Computed values

Crystal & Symmetry & System & observed & Functional & Calculated smallest direct gap [eV] \\
\hline
corundum-type indium oxide(0001) surface & #167 & 9.8-Å-thick slab & bulk In2O3 (Ia-3): band gap = 2.7 eV & PBE & 1.324 \\
orthorhombic tridymite (SiO2) & C2221 & (110) surface, 4.4 Å film & bulk SiO2 (P42/mnm): optical gap = 8.75 eV (single crystal, 290 K, optical absorption threshold) & HSE06@PBE & 7.277 \\